First-principles data

We ran GGA-PBE on YTiZr₂ [P3m1, no. 156] and found that its unit-cell edge length a is 3.257 Å and its unit-cell parameter c is 30.98 Å. We ran GGA-PBEsol on RbYCdN2 [P222] and found that its unit-cell edge length a is 5.894 Å, its unit-cell edge length b is 6.119 Å, its unit-cell parameter c is 6.680 Å, its mass density is 4.339 g/cm^3, its mean nearest-neighbour distance is 2.473 Å and its average distance from Rb to its 6 nearest neighbors is 3.263 Å. When NbN [Fm3̄m, no. 225] is calculated with GGA-PBEsol, the unit-cell edge length a is 4.377 Å, the mass density is 8.468 g/cm^3, the mean nearest-neighbour distance is 2.189 Å and the average distance from Nb to its 6 nearest neighbors is 2.189 Å. Experiment gives it a = 4.388 Å (δ, NaCl type, N-deficient, NbN0.88-NbN0.98) and a density of 8.4 g/cm³ (NaCl type). When Si₂CGe [P3m1, no. 156] is calculated with r²SCAN, the unit-cell edge length a is 3.471 Å and the unit-cell parameter c is 11.70 Å. When GeSSe [P3m1, no. 156] is calculated with PBE+D3(BJ), the unit-cell edge length a is 3.509 Å, the unit-cell parameter c is 5.821 Å, the mass density is 4.913 g/cm^3, the mean nearest-neighbour distance is 2.479 Å and the average spacing between neighboring layers is 5.821 Å. Experiment gives GeSSe (α) a density of 4 g/cm³. We ran GGA-PBEsol on N replacing O (site 1 of 8) in Zn₂InAl₃O₈ [P1, no. 1] (site fraction 1/16) and found that its unit-cell edge length a is 3.154 Å, its unit-cell edge length b is 5.495 Å, its unit-cell parameter c is 8.706 Å, its doped-site bond distance d_avg, averaged over the 4 nearest neighbours is 2.051 Å and its relative change in volume per atom is 0.338 %. We ran GGA-PBE on CuAg₇O₄ [R3̄m, no. 166] and found that its unit-cell edge length a is 6.999 Å and its unit-cell parameter c is 15.11 Å. We ran r2SCAN+D3(BJ) on As substituting for Se (site 2 of 4) in WSSe [P3m1] (25% As) and found that its unit-cell edge length a is 3.227 Å, its unit-cell parameter c is 25.35 Å, its doped-site bond distance d_avg, averaged over the 3 nearest neighbours is 2.545 Å and its relative change in volume per atom is -0.881 %. When N substituting for O (next to 2 Al and 1 Si) in Ga2Al2SiO8 [Cm] (12.5% N) is calculated with r²SCAN, the unit-cell edge length a is 12.06 Å, the unit-cell edge length b is 2.927 Å, the unit-cell parameter c is 9.219 Å, the doped-site bond distance d_avg, averaged over the 3 nearest neighbours is 1.874 Å and the relative change in volume per atom is 2.227 %. We ran PBE+D3(BJ) on MgSnO₂ [P2₁/m, no. 11] and found that its unit-cell edge length a is 7.210 Å, its unit-cell edge length b is 4.117 Å and its unit-cell parameter c is 9.316 Å. We ran GGA-PBEsol on In₂Al₃P₂As₃ [R3m, no. 160] and found that its unit-cell edge length a is 4.069 Å, its unit-cell parameter c is 49.84 Å, its mass density is 4.163 g/cm^3, its mean nearest-neighbour distance is 2.437 Å and its minimum distance between any two atoms is 2.355 Å. We ran GGA-PBEsol on spinel Sn3N4 [Fd-3m] and found that its unit-cell edge length a is 9.044 Å. In experiments on it, a = 9.033 Å (powder X-ray diffraction). When SrSO₃ [P2₁/m, no. 11] is calculated with GGA-PBEsol, the unit-cell edge length a is 4.403 Å, the unit-cell edge length b is 5.250 Å, the unit-cell parameter c is 6.255 Å, the mass density is 4.006 g/cm^3, the mean nearest-neighbour distance is 1.753 Å and the conventional-cell β is 106.0 deg. In the lab, SrSO3 (orthorhombic) shows a density of 3.9 g/cm³. We ran GGA-PBE on Sn2Si3Ge5 [Cm] and found that its unit-cell edge length a is 7.152 Å, its unit-cell edge length b is 4.129 Å and its unit-cell parameter c is 17.09 Å. We ran GGA-PBE on a sheet of InS and found that its unit-cell edge length a is 3.949 Å, its unit-cell edge length b is 11.06 Å, its mean nearest-neighbour distance is 2.548 Å, its vertical distance between the top and bottom atoms is 3.123 Å and its average distance from S to its 3 nearest neighbors is 2.565 Å. We ran GGA-PBE on Zn replacing Ag in AgCl [R3̄m, no. 166] ((111)-oriented, in-plane biaxial strain of -3%, 1 of 16 sites doped) and found that its unit-cell edge length a is 3.845 Å, its unit-cell parameter c is 10.27 Å, its doped-site bond distance d_avg, averaged over the 6 nearest neighbours is 2.521 Å and its relative change in volume per atom is 1.288 %. We ran GGA-PBE on CeSi [Pnma, no. 62] and found that its unit-cell edge length a is 8.180 Å, its unit-cell edge length b is 3.889 Å, its unit-cell parameter c is 5.852 Å, its mass density is 6.001 g/cm^3, its mean nearest-neighbour distance is 2.755 Å and its minimum distance between any two atoms is 2.474 Å. As measured, CeSi (Pnma) has a = 8.301, b = 3.966, c = 5.965 Å (295 K, neutron powder diffraction, on the paper's own axes) and a density of 5.67 g/cm³ (X-ray density). We ran r²SCAN on S replacing P (site 3 of 4) in Ga₃Al₂NP₄ [R3m, no. 160] (dopant: S, 25%) and found that its unit-cell edge length a is 3.744 Å, its unit-cell parameter c is 46.02 Å, its doped-site bond distance d_avg, averaged over the 4 nearest neighbours is 2.436 Å and its relative change in volume per atom is 0.882 %. When Sn replacing Bi (site 1 of 2) in Bi₂GaAlO₆ [R3, no. 146] (site fraction 1/8) is calculated with DFT-LDA, the unit-cell edge length a is 5.378 Å, the unit-cell parameter c is 13.28 Å, the doped-site bond distance d_avg, averaged over the 6 nearest neighbours is 2.280 Å and the relative change in volume per atom is -0.455 %. When O substituting for N (site 2 of 4) in In3GaN4 [P3m1] (1 in 16) is calculated with GGA-PBEsol, the unit-cell edge length a is 3.449 Å, the unit-cell parameter c is 11.29 Å, the doped-site bond distance d_avg, averaged over the 4 nearest neighbours is 2.143 Å and the relative change in volume per atom is 0.482 %. When HfTiSiGe [Pm] is calculated with GGA-PBEsol, the unit-cell edge length a is 5.170 Å, the unit-cell edge length b is 3.677 Å, the unit-cell parameter c is 7.273 Å, the mass density is 8.391 g/cm^3, the mean nearest-neighbour distance is 2.545 Å and the conventional-cell β is 110.6 deg. When LaRu2P2 [I4/mmm] is calculated with GGA-PBE, the unit-cell edge length a is 4.045 Å, the unit-cell parameter c is 10.87 Å, the mass density is 7.524 g/cm^3, the mean nearest-neighbour distance is 2.518 Å and the minimum distance between any two atoms is 2.334 Å. As measured, it has a = 4.025, c = 10.662 Å (ThCr2Si2-type tetragonal, powder X-ray diffraction). When Ti₂ZrCN₂ [I4/mmm, no. 139] is calculated with GGA-PBEsol, the unit-cell edge length a is 3.118 Å and the unit-cell parameter c is 12.98 Å. We ran GGA-PBE on cubic GaSb and found that its unit-cell edge length a is 6.214 Å. Experiment gives it a = 6.095 Å (zincblende, 77 K). We ran GGA-PBEsol on O replacing N (next to 3 Ge) in ordered Ge₁.₅Si₁.₅N₄ [P6̄, no. 174] (dopant: O, 4.17%) and found that its unit-cell edge length a is 7.876 Å, its unit-cell parameter c is 3.001 Å, its doped-site bond distance d_avg, averaged over the 3 nearest neighbours is 1.918 Å and its relative change in volume per atom is 1.164 %. When La replacing Sc in double perovskite Cs₂NaScCl₆ (site fraction 1/4) is calculated with GGA-PBEsol, the unit-cell edge length a is 10.55 Å, the doped-site bond distance d_avg, averaged over the 6 nearest neighbours is 2.707 Å and the relative change in volume per atom is 4.324 %. When S replacing P (site 6 of 6) in GaAl₅P₆ [Pm, no. 6] (site fraction 1/12) is calculated with GGA-PBEsol, the unit-cell edge length a is 6.698 Å, the unit-cell edge length b is 3.862 Å, the unit-cell parameter c is 9.404 Å, the doped-site bond distance d_avg, averaged over the 4 nearest neighbours is 2.426 Å and the relative change in volume per atom is -0.696 %. When Ga₃P₂As [I4̄m2, no. 119] is calculated with GGA-PBEsol, the unit-cell edge length a is 3.896 Å, the unit-cell parameter c is 16.52 Å, the mass density is 4.584 g/cm^3, the mean nearest-neighbour distance is 2.375 Å and the minimum distance between any two atoms is 2.365 Å. When ordered GeS₀.₄Te₀.₆ [Cm, no. 8] is calculated with GGA-PBEsol, the unit-cell edge length a is 7.165 Å, the unit-cell edge length b is 4.016 Å, the unit-cell parameter c is 16.33 Å, the mass density is 5.773 g/cm^3, the mean nearest-neighbour distance is 2.635 Å and the conventional-cell β is 97.43 deg. When HfCoNiSi2 [P4/nmm] is calculated with r²SCAN, the unit-cell edge length a is 3.708 Å, the unit-cell parameter c is 9.578 Å, the mass density is 8.882 g/cm^3, the mean nearest-neighbour distance is 2.356 Å and the minimum distance between any two atoms is 2.225 Å. When P replacing Se in MgSe₂ [P6₃/mmc, no. 194] (site fraction 1/16) is calculated with r²SCAN, the unit-cell edge length a is 4.150 Å, the unit-cell parameter c is 9.846 Å, the mean shortest interatomic distance from the doping site is 2.248 Å and the relative change in volume per atom is -0.929 %. We ran GGA-PBE on ordered In₀.₅Ga₀.₅N [Pmn2₁, no. 31] and found that its unit-cell edge length a is 3.387 Å, its unit-cell edge length b is 5.945 Å, its unit-cell parameter c is 5.479 Å, its mass density is 6.399 g/cm^3, its mean nearest-neighbour distance is 2.013 Å and its average distance from Ga to its 4 nearest neighbors is 2.002 Å.